Simulation summary

Calculations on GaAlP2 [P-4m2] with DFT (PBE) yield a cell parameter a of 3.894 Å and a cell parameter along the c axis of 5.502 Å. With DFT (PBE), we obtain for GeZrO4 [Cmmm] a cell parameter a of 6.599 Å, a lattice constant b of 6.742 Å, a cell parameter along the c axis of 3.080 Å, a ρ_calc of 5.523 g/cm3, a ⟨d_NN⟩ of 1.964 Å and a shortest interatomic contact of 1.921 Å. With DFT (PBE), we obtain for substitutional Al on the Ti site in lead zirconium titanium oxide (Pb3ZrTi2O9) [Cmm2] (sublattice concentration 1/4) a cell parameter a of 5.502 Å, a lattice constant b of 16.51 Å, a cell parameter along the c axis of 4.672 Å, an average distance from the dopant site to its nearest neighbor of 1.802 Å and a ΔV_atom/V_atom of -1.147 %. With DFT (PBE), we obtain for lithium titanium oxide (LiTiO2) [P4/mmm] a cell parameter a of 2.970 Å and a cell parameter along the c axis of 3.977 Å. Calculations on ordered W0.5Mo0.5Te2 [Pmn21] with PBE+D3(BJ) yield a cell parameter a of 3.484 Å, a lattice constant b of 6.295 Å, a cell parameter along the c axis of 13.39 Å, a ρ_calc of 8.933 g/cm3, a ⟨d_NN⟩ of 2.737 Å and an average interlayer spacing of 6.697 Å. Calculations on a sheet of SnHfTe2Se2 with DFT (PBE) yield a cell parameter a of 3.874 Å, a lattice constant b of 7.037 Å, a ⟨d_NN⟩ of 2.757 Å, a height difference Δz between the highest and lowest atoms of 3.421 Å and a mean bond length at the Te site for 3-fold coordination of 2.970 Å. With DFT (PBEsol), we obtain for ordered NaZnP0.5Sb0.5 [P4mm] a cell parameter a of 4.193 Å, a cell parameter along the c axis of 7.182 Å, a ρ_calc of 4.332 g/cm3, a ⟨d_NN⟩ of 2.731 Å and a mean bond length at the P site for 4-fold coordination of 2.522 Å. Calculations on ordered In0.5Ga0.5Se0.75Te0.25 [P3m1] with PBE+D3(BJ) yield a cell parameter a of 3.970 Å and a cell parameter along the c axis of 16.43 Å. With DFT (PBEsol), we obtain for substitutional Ga on the Al site (next to 8 Al and 4 Cu) in Al2Cu intermetallic [Cmcm] (sublattice concentration 1/24) a cell parameter a of 3.773 Å, a lattice constant b of 11.69 Å, a cell parameter along the c axis of 3.875 Å, an avg. dopant–NN distance (12 neighbors) of 2.747 Å and a ΔV_atom/V_atom of 0.049 %. Calculations on substitutional Ga on the Al site in ZnAl2 intermetallic [P-3m1] (25% gallium-substituted, -3% equibiaxial strain in (0001) ∥ cubic {111}) with DFT (PBE) yield a cell parameter a of 2.741 Å, a cell parameter along the c axis of 7.299 Å, an avg. dopant–NN distance (12 neighbors) of 2.858 Å and a ΔV_atom/V_atom of 2.004 %. With DFT (PBEsol), we obtain for ordered Ga0.75Al0.25As [P3m1] a cell parameter a of 4.011 Å, a cell parameter along the c axis of 13.20 Å, a ρ_calc of 4.836 g/cm3, a ⟨d_NN⟩ of 2.460 Å and a shortest interatomic contact of 2.456 Å. With DFT (PBEsol), we obtain for substitutional vanadium on the Ti site in cubic strontium titanate [Pm-3m] (12.5% V doping) a cell parameter a of 3.886 Å, an avg. dopant–NN distance (6 neighbors) of 1.908 Å and a ΔV_atom/V_atom of -0.735 %. Calculations on C49 TiSi2 [Cmcm] with DFT (PBE) yield a cell parameter a of 3.546 Å, a lattice constant b of 13.56 Å, a cell parameter along the c axis of 3.578 Å, a ρ_calc of 4.017 g/cm3, a ⟨d_NN⟩ of 2.503 Å and a shortest interatomic contact of 2.403 Å. When it is measured, the density is 3.9 g/cm³ (C49). When TiSi2 (Cmcm) is measured, a = 3.55, b = 13.49, c = 3.55 Å (film, X-ray diffraction, on the paper's own axes). Calculations on substitutional vanadium on the Ti site in TiAsCl [P3m1] (-1% biaxial strain in the (0001) plane, 1/9 doping) with PBE+D3(BJ) yield a cell parameter a of 3.422 Å, a cell parameter along the c axis of 5.926 Å, an avg. dopant–NN distance (6 neighbors) of 2.478 Å and a ΔV_atom/V_atom of 0.087 %. Calculations on I substituting for Te in InGaSeTe [R3m] (under -1.5% of biaxial strain in the (0001) plane (on the ordered crystal's own axes), 25% I) with PBE+D3(BJ) yield a cell parameter a of 3.999 Å, a cell parameter along the c axis of 25.09 Å, an avg. dopant–NN distance (3 neighbors) of 2.848 Å and a ΔV_atom/V_atom of 0.207 %. With DFT (PBEsol), we obtain for Pt3NiAl4 intermetallic [R3] ((0001) biaxial strain ε = -0.5% (a {111} plane of the underlying cubic structure)) a cell parameter a of 6.772 Å and a cell parameter along the c axis of 8.353 Å. Calculations on Zr2HfS2Se4 [P3m1] with PBE+D3(BJ) yield a cell parameter a of 3.695 Å and a cell parameter along the c axis of 17.85 Å. Calculations on substitutional Cl on the S site (site 2 of 3) in SnHfS3Se [P3m1] (sublattice concentration 1/12) with r2SCAN+D3(BJ) yield a cell parameter a of 3.662 Å, a cell parameter along the c axis of 11.95 Å, an avg. dopant–NN distance (3 neighbors) of 2.655 Å and a ΔV_atom/V_atom of -0.534 %. With DFT (PBE), we obtain for Ni2B (dinickel boride) [I4/mcm] a cell parameter a of 4.975 Å, a cell parameter along the c axis of 4.264 Å, a ρ_calc of 8.069 g/cm3, a ⟨d_NN⟩ of 2.133 Å and a shortest interatomic contact of 2.132 Å. As measured, it has a = 4.99 Å and a density of 7.9 g/cm³ (298 K). Calculations on MnZn intermetallic [Pm-3m] with DFT (PBEsol) yield a cell parameter a of 2.936 Å, a ρ_calc of 7.893 g/cm3, a ⟨d_NN⟩ of 2.543 Å and a shortest interatomic contact of 2.543 Å. Experimentally, it has a = 3.07 Å (diffraction). Calculations on W2Si3Ge [Amm2] with DFT (r2SCAN) yield a cell parameter a of 4.585 Å, a lattice constant b of 4.585 Å, a cell parameter along the c axis of 7.896 Å, a ρ_calc of 10.50 g/cm3, a ⟨d_NN⟩ of 2.604 Å and a shortest interatomic contact of 2.576 Å. With rev-vdW-DF2, we obtain for CoCl2 [P-3m1] a cell parameter a of 3.481 Å, a cell parameter along the c axis of 5.674 Å, a ρ_calc of 3.621 g/cm3, a ⟨d_NN⟩ of 2.415 Å and an average interlayer spacing of 5.674 Å. As measured, CoCl2 (hexagonal, R-3m) has a density of 3.36 g/cm³ (298 K). With DFT (PBE), we obtain for Tl3ClBr2 [P-6m2] (with -2.4% equibiaxial strain parallel to (0001) in the ordered crystal's frame) a cell parameter a of 4.476 Å and a cell parameter along the c axis of 12.51 Å. With DFT (r2SCAN), we obtain for ordered W0.2Mo0.8 [C2/m] a cell parameter a of 13.01 Å, a lattice constant b of 4.457 Å, a cell parameter along the c axis of 2.734 Å and an angle β between the conventional lattice vectors a and c of 98.03 degrees.